CuTa4Se8 (space group F-43m) | r2SCAN+rVV10 | cell volume per atom: 21.2 Å3/atom
OsRuNaKO6 (space group P63mc, No. 186) | r2SCAN+rVV10 | cell volume per atom: 12.9 Å3/atom
Pt2SrGe2 (space group P21/c, No. 14) | r2SCAN meta-GGA | cell volume per atom: 19.7 Å3/atom
Cu3O2 (space group Cmmm, No. 65) | HSE06 hybrid DFT | cell volume per atom: 16.0 Å3/atom
tsumoite (bismuth monotelluride) | r2SCAN+rVV10 | cell volume per atom: 34.9 Å3/atom; vs experiment: volume = 33.89 Å³/atom (diffraction)
dihafnium sulfide (space group P63/mmc, No. 194) | rev-vdW-DF2 | cell volume per atom: 18.9 Å3/atom
LiTe3 (space group Im-3m, No. 229) | r2SCAN+rVV10 | cell volume per atom: 28.4 Å3/atom; vs experiment: LiTe3 (P-3c1): volume = 29.25 Å³/atom (diffraction)
SnBi2Te4 (space group R-3m, No. 166) | r2SCAN+rVV10 | cell volume per atom: 34.1 Å3/atom
CuAu-ordered Ga0.5Al0.5As | r2SCANh | cell volume per atom: 22.7 Å3/atom
Zr9Mg3C2N10 (space group Cmmm, No. 65) | r2SCAN meta-GGA | cell volume per atom: 11.9 Å3/atom
SnPdSe (space group Pca21, No. 29) | r2SCAN meta-GGA | cell volume per atom: 21.1 Å3/atom
Cu2LiAs (space group F-43m, No. 216) | DFT (PBEsol) | cell volume per atom: 12.7 Å3/atom
InZn2NS2 (space group Cmc21, No. 36) | r2SCAN+rVV10 | cell volume per atom: 17.9 Å3/atom
lead iron tantalate (space group I4mm, No. 107) | HSE06 hybrid DFT | cell volume per atom: 13.5 Å3/atom
Bi2SnZnCs4Te2 (space group C2, No. 5) | HSE06 hybrid DFT | cell volume per atom: 47.5 Å3/atom
Th10Sn3O26 (space group P2/c) | HSE06 hybrid DFT | cell volume per atom: 13.9 Å3/atom